DFT results

Q: What does r2SCAN meta-GGA give for Al$_{2}$ZnSiAs$_{4}$ (space group I-42m, tetragonal)?
A: The r2SCAN-calculated ε$_{inf}$ is 9.47.

Task: estimate the r2SCAN meta-GGA result for ScCu$_{2}$LuS$_{4}$ (space group P3m1, trigonal).
Answer: formation enthalpy -1.52 eV per atom

Task: estimate the r2SCAN meta-GGA result for IrV$_{6}$Si (space group F4$_{1}$32, cubic).
Answer: shear modulus 119 GPa and elastic modulus (E) 305 GPa

Task: estimate the r2SCAN meta-GGA result for the (0001) surface of Rh3Bi2 (space group R-3m).
Answer: E$_{vac}$ − E$_{F}$ 4.34 eV

Task: estimate the phonons alone in r2SCAN, at 300 K result for Ti$_{3}$O$_{2}$ (space group R-3c, rhombohedral) (spin-orbit: if heavy).
Answer: r2SCAN electron-phonon resistivity at 300 K, SOC-corrected where applicable 70.72 μΩ-cm and electron mean free path λ at 300 K (r2SCAN, with any SOC correction) 5.8 nm

Q: What does DFT (PBEsol) give for CoZr$_{5}$Sb$_{3}$ (space group P6$_{3}$/mcm, hexagonal)?
A: The shear modulus is 70 GPa and the elastic modulus (E) is 177 GPa.

Task: estimate the r2SCAN meta-GGA result for Ti$_{2}$Sc$_{2}$O$_{7}$ (13-1) (space group C2/m, monoclinic).
Answer: E$_{surf}$ 1.16 J m⁻²

Task: estimate the r2SCAN meta-GGA result for WIn$_{2}$O$_{4}$ (space group P-3m1, trigonal).
Answer: cell volume per atom 19.3 A^3/atom

Task: estimate the r2SCAN+U+rVV10 result for K$_{2}$Ge$_{2}$O$_{5}$ (space group Pbcn, orthorhombic) (no spin).
Answer: cell volume per atom 17.4 A^3/atom

Task: estimate the HSE06 hybrid DFT result for orthorhombic ZnSb.
Answer: calculated minimum direct band gap 0.95 eV, calculated E$_{g}$^SOC 0.59 eV, mass per unit volume 6.29 g/cm³ and signed distance to the hull of all other phases (positive above) -2 meV/atom
Experimentally, it has a band gap of 0.5 eV and a density of 6.383 g/cm³.

Q: What does r2SCAN meta-GGA give for SrClF$_{3}$ (10-11) (space group P-6m2, hexagonal) (remark: may be polar)?
A: The E$_{surf}$ is 0.66 J m⁻².

Task: estimate the optB86b-vdW result for TaSe3 (space group P21/m).
Answer: formation enthalpy -0.65 eV per atom